Calculated properties

In6 S1 Se2 Te3 (space group Cm) | PBE+D3(BJ) | hole mass (harmonic mean over directions) 0.258 m_e | energy of mixing from In6Se5S and In6Te5S in the Cm structure 9.087 meV/atom
Br1 Cu3 I2 (space group Imm2) | PET-OMAD-S (machine-learned potential) | volume 24.8 Å³/atom
Nb1 O8 Ti2 V1 (space group P1) | PBE | density of states within about 0.4 eV of the Fermi level 0.382 states/eV per atom | spin polarisation near the Fermi level 75.29 % | largest spin moment on one atom 1.470 μB
Ru2CoAl3 (space group Cmmm), (100) surface, 8.3 Å film | SevenNet-0 (machine-learned potential) | surface energy 2.29 J/m2
Al2 C1 O1 (space group P-6m2), neutral Al vacancy (next to 3 C and 2 O), 32-atom cell, from the pure elements | WC (remark: doubtful: it includes the strain energy of another functional's geometry) | formation energy 5.81 eV
sudovikovite (PtSe2), Sn replacing Pt, under +2.4% of biaxial strain in the (0001) plane, 1 in 9 | PBE+D3(BJ) | lattice constant a 3.862 Å | lattice constant c 4.799 Å | mean distance from the doped site to its 6 nearest neighbours 2.702 Å | change in volume per atom 2.646 %
Hf1 O4 Zr1 (100) (space group Pmmn), 7.1 Å film | PBE0@PBE | ionization energy 7.26 eV
Ga1 N1, thin (10-10)-oriented layer, about 14 Å thick, with Al for the outermost Ga | r2SCAN | calculated smallest direct gap 2.282 eV
O4 Si1 Sn1 (010) (space group Cmmm), 16.1 Å film | PBE | ionization energy 7.09 eV
Al2 Ga1 In2 P5 (space group Cm), neutral native Al interstitial, 30-atom cell, from the pure elements | SCAN (remark: doubtful: it includes the strain energy of another functional's geometry) | formation energy 3.00 eV
Li2NiIn (space group F-43m), neutral Ni-on-Li antisite (next to 4 In and 4 Li), 32-atom cell, from the pure elements | MACE-MPA-0 (machine-learned potential) | formation energy 0.32 eV
Ge2 S1 Se3 (space group C2) | PBEsol | mean electron effective mass 0.54 m_e
Ge4HfSn2SiO16 (space group P1) | PBEsol | density 4.160 g/cm³ | mean distance to the nearest neighbour 1.764 Å | lattice constant a 5.155 Å | lattice constant b 7.565 Å | lattice constant c 10.14 Å | mean distance from Si to its 4 nearest neighbours 1.635 Å
Co2 Si2 Th1 (100) (space group I4/mmm), 8.0 Å film | PBEsol | net magnetic moment 0.00 μB/atom
zinc-blende HfC (110), 10.7 Å film | LDA (remark: doubtful: it includes the strain energy of another functional's geometry) | surface energy 2.24 J/m2; vs experiment: HfC (phase not stated): mean surface energy = 2.13 J/m² (1723 K, multiphase equilibrium)
Nb1 P2 Ta1 (space group Cm), neutral interstitial H atom, 24-atom cell, from the pure elements | PBE (remark: doubtful: it includes the strain energy of another functional's geometry) | formation energy -0.10 eV
Cd4 Mg1 S4 Te1 (space group I-4m2) | PBE | elastic constant C33 58.16 GPa | elastic constant C44 22.60 GPa | Poisson's ratio (Hill average) 0.350 | longitudinal speed of sound in a polycrystal 4.009 km/s | transverse speed of sound in a polycrystal 1.924 km/s | elastic Debye temperature 214.1 K
Ir2Pd2GeSi (space group P3m1), (11-20) surface, 8.2 Å film | LDA (remark: doubtful: it includes the strain energy of another functional's geometry) | surface energy 2.13 J/m2
Janus SnSSe (space group P3m1), sheet, 5 layers | LDA | calculated band gap 0.37 eV; vs experiment: SnSSe (alloy, P-3m1): band gap = 1.59 eV (nanostructure, diffuse reflectance)
TiCuAl4 (space group P4/nmm), (100) surface, 8.0 Å film | PET-OMat-S (machine-learned potential) | surface energy 0.62 J/m2
Mo2 Nb1 S8 W1 (space group Pmm2) | r2SCAN+D3(BJ) | lattice constant a 3.214 Å | lattice constant b 12.19 Å | lattice constant c 5.571 Å
AlB2-type HfB2 (space group P6/mmm) | PBEsol | lattice constant a 3.125 Å | lattice constant c 3.452 Å; vs experiment: a = 3.141 Å (hexagonal)
As1 Ca1 Li1 (10-10) (space group P-62m), 12.4 Å film | PBE | surface energy 0.90 J/m2
C2 Ge1 Si3 (100) (space group I-4m2), 9.8 Å film | PBEsol | mean distance to the nearest neighbour 1.956 Å | distance between the film's outermost nuclei 9.583 Å | shortest distance between two atoms 1.808 Å
FeSi-type PtAl (001), 7.3 Å film | PBE | work function 4.59 eV
ilmenite CoTiO3 | rigid-ion Morse (force field) | volume 10.6 Å³/atom; vs experiment: volume = 10.31 Å³/atom (diffraction)
Nb1 S2 (space group P6_3mc), ultrathin sheet, 2 layers | LDA | calculated band gap 0.00 eV; vs experiment: bulk Nb1 S2 (P63/mmc): band gap = 0 eV (a metal, no gap)
Br6 Mg1 Pb2 (space group P-31m) | PBEsol | mean electron effective mass 0.35 m_e
Mg3Zn2CdTe6 (space group P31m) | PBEsol | mean electron effective mass 0.11 m_e
B20 CoSi (space group P213), Mn substituting for Co, 1 in 16 | PBE | substitution energy 0.57 eV
Ge1 Ir1 Ni1 Si1 (110) (space group Pmm2), 9.1 Å film | LDA | work function 5.07 eV
Ba2 O6 Ta1 Zr1 (space group Fm-3m) | revTPSS | density of states within about 0.4 eV of the Fermi level 0.188 states/eV per atom